Computed values

formula, symmetry, method, remark, calculated band gap [eV], experimental value
CdAl2S4, Imma, HSE06, -, 3.56, "CdAl2S4 (I-4): band gap 3.94 eV (single crystal, 85 K, transmittance and reflectance)"
yttrium disulfide (YS2), "C2/m, No. 12", HSE06, -, 2.87, -
BeMo3Se4, P1, r²SCAN, -, 1.23, -
Th2N2S, "P-3m1, No. 164", HSE06, -, 2.40, -
GaLiSi7P2, "P3m1, No. 156", HSE06, -, 0.12, -
Mg2TeSe, "P3m1, No. 156", HSE06, -, 2.66, -
Al4AgNaK2S8, "P21/c, No. 14", HSE06, -, 3.82, -
B7O3N5, "R3m, No. 160", DD-RSH-CAM, -, 5.72, -
Ti7La4Pb4O24, "P3, No. 143", r2SCANh, -, 3.14, -
Rb2OHI, "P4mm, No. 99", HSE06, -, 4.44, -
potassium triiodomercurate (KHgI3), "Pna21, No. 33", r2SCAN+rVV10, -, 2.29, -
Ti3TaFe2NiIrAs4, Cm, HSE06, -, 1.14, -
IrRuLaB2, "F222, No. 22", r²SCAN, -, 0.00, -
ThZnN2, "Cm, No. 8", HSE06, -, 2.93, -
Hg2GeSe4, Pc, DD-RSH-CAM with spin-orbit coupling, -, 1.37, "Hg2GeSe4 (low-temperature tetragonal, I-4): band gap 1.17 eV"
Al2AuPd, "Fm-3m, No. 225", r²SCAN, -, 0.00, -
TeSe2, "R-3, No. 148", r²SCAN, -, 0.53, -
Co2NiCaO6, "Cm, No. 8", HSE06, -, 2.95, -
rhombohedral antimony telluride, "R-3m, No. 166", HSE06, without spin-orbit coupling, 0.48, band gap 0.28 eV
AlScLa2O6, "R-3, No. 148", HSE06, -, 6.06, -
WTiMg3N5, "Cm, No. 8", r²SCAN, -, 0.00, -
BeYSi, "P-6m2, No. 187", r²SCAN, -, 0.00, -
trifluorosulfonium tetrafluoroborate ((SF3)(BF4)), "P-3, No. 147", HSE06+D3, -, 7.41, -
AlMoP, "P4/nmm, No. 129", HSE06, -, 0.00, -